Calculated properties

| crystal | space group | case | theory | remark | result | expt. |
|---|---|---|---|---|---|---|
| orthorhombic FNbP | Cmmm, orthorhombic | uniaxially strained by -1.2% along [010] | GGA-PBEsol | doubtful | strain-induced change in total energy 2.395 meV per atom | - |
| Al8P3As5 | Pm | -3.6% uniaxial strain along [001], other dimensions held | LDA | - | harmonic mean of the directional hole effective masses 0.283 m₀; strain-induced change in total energy 13.99 meV per atom; uniaxial stress (tension positive) -5.907 GPa | - |
| rhombohedral GaP | R-3m, rhombohedral | (11-20) plane strained biaxially by +2% | PET-OMAD-S (machine-learned potential) | - | strain-induced change in total energy 7.979 meV per atom; half-trace of the in-plane stress tensor (compression negative) 3.083 GPa | - |
| Al | Fm-3m | -1% biaxial strain in the (001) plane | GGA-PBE | - | volume 16 Å³/atom | unstrained Al (Fm-3m): volume = 16.60 Å³/atom (diffraction) |
| orthorhombic O$_{2}$Si | Fddd, orthorhombic | uniaxially strained by +1% along [100] | GGA-PBE | - | harmonic mean of the directional hole effective masses 2.323 m₀; strain-induced change in total energy 0.521 meV per atom; uniaxial stress (tension positive) 1.084 GPa | - |
| monoclinic GeIn$_{2}$O$_{7}$Si | Cm, monoclinic | - | SevenNet-0 (machine-learned potential) | - | incompressibility 134 GPa | - |
| rhombohedral ordered In$_{0.25}$Ga$_{0.75}$P | R3m, rhombohedral | - | LDA | - | harmonic mean of the directional hole effective masses 0.162 m₀ | - |
| monoclinic Al$_{3}$CoNi$_{3}$Pt | Pm, monoclinic | - | SevenNet-0 (machine-learned potential) | without LO-TO splitting | highest phonon wavenumber at q = 0 (without LO–TO splitting) 330 cm-1 | - |